{"compound": "B4 MgSe", "method": "DFT (r2SCAN)", "total energy with respect to the NaCl-type structure [meV per atom]": -14.44}
{"compound": "NbW3S8", "space_group": "P-6m2", "system": "+2% uniaxial strain along [0001]", "method": "PBE+D3(BJ)", "calculated bandgap [eV]": 0.00}
{"compound": "ordered Hf0.5Ti0.5O2", "space_group": "No. 14", "method": "r2SCAN+D3(BJ)-ATM", "E − E(P4/mmm) [meV per atom]": -163.3}
{"compound": "alpha-MnTe", "space_group": "No. 194", "system": "uniaxially strained by -3% along [0001]", "method": "DFT (PBE)", "mean Fermi velocity ⟨vF⟩ [10⁵ m/s]": 2.702, "maximum atom-resolved spin moment [μB]": 3.955, "strain energy per atom [meV per atom]": 3.837, "uniaxial stress (+ tensile, − compressive) [GPa]": -1.548, "observed": "unstrained MnTe (NiAs type, P63/mmc): ordered moment = 5 μB (for Mn)"}
{"compound": "TiCaO3", "space_group": "No. 99", "method": "DFT (PBE)", "remark": "without LO-TO splitting", "maximum zone-center phonon frequency (no LO-TO splitting) [cm-1]": 715}
{"compound": "SnGa3", "space_group": "No. 8", "method": "DFT (PBEsol)", "frequency of the lowest Γ-point optical mode (negative values denote imaginary frequencies) [cm-1]": 48.70}
{"compound": "Y3Mn4Ga4", "space_group": "Immm", "method": "DFT (PBE)", "maximum atom-resolved spin moment [μB]": 3.130}
{"compound": "CaPb2I6", "space_group": "No. 156", "method": "rev-vdW-DF2", "direction-averaged hole mass mh (harmonic mean) [mₑ]": 1.034}
{"compound": "LiMgH2", "space_group": "P4/mmm", "system": "at 10 GPa", "method": "r2SCAN+D3(BJ)", "elastic Debye temperature θD [K]": 689.0}
{"compound": "Sr3Si2Sb4", "space_group": "C2/c", "method": "DFT (r2SCAN)", "mass density [g/cm3]": 4.527, "mean nearest-neighbour (NN) spacing [Å]": 2.786, "a-axis length [Å]": 9.768, "lattice parameter b [Å]": 18.18, "c-axis lattice parameter [Å]": 7.959, "β (conventional cell) [degrees]": 123.2}
{"compound": "α-quartz SiO2", "space_group": "P3221", "method": "DFT (PBEsol)", "mass density [g/cm3]": 2.592, "mean nearest-neighbour (NN) spacing [Å]": 1.619, "a-axis length [Å]": 4.950, "c-axis lattice parameter [Å]": 5.442, "min. NN distance for Si [Å]": 1.619, "observed": "density = 2.655 g/cm³ (quartz, given as specific gravity), a = 4.91, c = 5.4 Å (α-quartz)"}
{"compound": "Ga2InP3", "space_group": "No. 156", "system": "uniaxially strained by -2% along [0001]", "method": "GFN1-xTB (tight binding)", "strain energy per atom [meV per atom]": 3.385, "uniaxial stress (+ tensile, − compressive) [GPa]": -2.348}
{"compound": "MoWSe2Te2", "space_group": "No. 156", "system": "uniaxially strained by -1.5% along [11-20]", "method": "DFT (r2SCAN)", "calculated bandgap [eV]": 0.65}
{"compound": "ordered Hg0.5Zn0.5Te", "space_group": "No. 115", "method": "DFT (PBE)", "remark": "without LO-TO splitting", "maximum zone-center phonon frequency (no LO-TO splitting) [cm-1]": 161}
{"compound": "VTi2Li6F18", "space_group": "No. 147", "method": "PBE+U", "net magnetization [μB/atom]": 0.04}
{"compound": "HgRuP2", "space_group": "R3m", "system": "at 6 GPa", "method": "LAK", "calculated bandgap [eV]": 0.00}
{"compound": "Ta3Co3Ge2Si", "space_group": "P-6", "method": "WC", "remark": "doubtful: it includes the strain energy of another functional's geometry", "formation energy [eV per atom]": -0.48}
{"compound": "Ga2PAs", "space_group": "P3m1", "system": "on the lattice of Al2PAs", "method": "PBE+D3(BJ)", "calculated minimum direct band gap [eV]": 0.897, "observed": "GaP0.5As0.5 (alloy, F-43m): smallest direct gap = 2.04 eV (polycrystal, 1e+17 carriers per cm³, 300 K, electroreflectance)"}
{"compound": "GeSi5C6", "space_group": "No. 156", "system": "uniaxially strained by +1.5% along [11-20]", "method": "HSE06@PBE", "calculated bandgap [eV]": 2.43}
{"compound": "AlInO3", "space_group": "No. 221", "system": "fixed LaAlO3 cell", "method": "DFT (PBEsol)", "mean nearest-neighbour (NN) spacing [Å]": 2.043, "mean In-site bond distance (CN = 12) [Å]": 2.669}
{"compound": "Cu3Pt", "space_group": "No. 221", "method": "WC", "formation energy [eV per atom]": -0.13, "observed": "formation enthalpy = -43.19 kJ/mol, or -0.1119 eV/atom (powder, direct synthesis calorimetry)"}
{"compound": "MgHgF4", "space_group": "Cmmm", "system": "-1.6% biaxial strain in the (100) plane", "method": "DFT (PBE)", "remark": "without LO-TO splitting", "maximum zone-center phonon frequency (no LO-TO splitting) [cm-1]": 479}
{"compound": "ordered MoS1.5Se0.5", "space_group": "No. 156", "system": "applied [11-20]–[0001] shear of +2.4%", "method": "GFN1-xTB (tight binding)", "remark": "doubtful: it relaxed to a cell whose proportions differ from the given one's by over 8%; without LO-TO splitting", "maximum zone-center phonon frequency (no LO-TO splitting) [cm-1]": 398}
{"compound": "Si2GeP4", "space_group": "No. 11", "system": "uniaxially strained by +4.5% along [001]", "method": "DFT (r2SCAN)", "first-shell Ge bond distance (max.) [Å]": 2.378, "average strain perpendicular to the loading direction [%]": -1.555}